Computed values

We ran HISS on a (001)-oriented tetragonal Ag4BaAs2 surface (P4_2/mnm, no. 136) (film 6.4 angstroms in thickness) (remark: doubtful: it includes the strain energy of another functional's geometry) and found that its E_surf is 0.69 J m-2.
When monoclinic Ni4NbTa3Si4 (Pm, no. 6) is calculated with r2SCAN meta-GGA, the electronic density of states near the Fermi level (within about 0.4 eV) is 0.551 states/eV per atom, the shear modulus (VRH average) is 106.5 GPa, the Hill-averaged Young's modulus is 277.4 GPa, the formation energy referenced to the Pnma phases of NbNiSi and TaNiSi is -0.668 meV/atom, the Poisson's ratio (Voigt–Reuss–Hill average) is 0.302 and the vL (polycrystal) is 6.056 km s⁻¹.
In the lab, Ga3U (Pm-3m) shows an ordered moment of 0.7 μB (for U). We ran LDA+SOC on cubic Ga3U (Pm-3m, no. 221) and found that its electronic density of states near the Fermi level (within about 0.4 eV) is 1.454 states/eV per atom, its maximum spin magnetic moment on a single atom is 1.490 Bohr magnetons and its highest atom-resolved orbital moment mL in absolute value is 1.612 Bohr magnetons.
When the point defect V(Te)^{×} in hexagonal ZrHfCTe (P6_3mc, no. 186) (supercell size: 32 atoms) is calculated with MS-PBEl, the electronic density of states near the Fermi level (within about 0.4 eV) is 0.318 states/eV per atom.
When the point defect Cl(Te) (site 2 of 3) in monoclinic Cd6SeTe5 (C2, no. 5) (1 in every 15 substituted) is calculated with HSE06 hybrid DFT, the calculated largest gap near EF is 0.809 eV and the calculated energy gap between occupied and unoccupied states is 0.000 eV.
When a (110)-oriented tetragonal Nb2TiCN2 surface (I4/mmm, no. 139) (film 6.5 angstroms in thickness) is calculated with r²SCAN+SOC, the electronic density of states near the Fermi level (within about 0.2 eV) is 0.440 states/eV per atom.
We ran r²SCAN+rVV10 on orthorhombic GaCu2Ni3 (Cmmm, no. 65) and found that its atomic volume is 11.0 Å³/atom.
We ran DFT (PBEsol) on orthorhombic Au6La5Ca (Immm, no. 71) and found that its atomic volume is 25.3 Å³/atom.
We ran HISS on a (100)-oriented orthorhombic ZnCdSSe surface (Pmn2_1, no. 31) (film 14.2 angstroms in thickness) and found that its ionisation energy is 6.80 eV.
We ran vdW-DF on a (001)-oriented tetragonal IrCa4 surface (I4_1/amd, no. 141) (film 8.1 angstroms in thickness) and found that its electronic density of states near the Fermi level (within about 0.4 eV) is 0.575 states/eV per atom.
When a (0001)-oriented rhombohedral AlCo2Fe2 surface (R-3m, no. 166) (film 4.1 angstroms in thickness) is calculated with r2SCAN meta-GGA, the magnetic moment is 1.72 Bohr magnetons per atom.
When a nanosheet of monoclinic ReMo3TaS10 (Cm, no. 8) (1 monolayer) is calculated with r²SCAN+D3(BJ), the ionisation energy is 5.43 eV.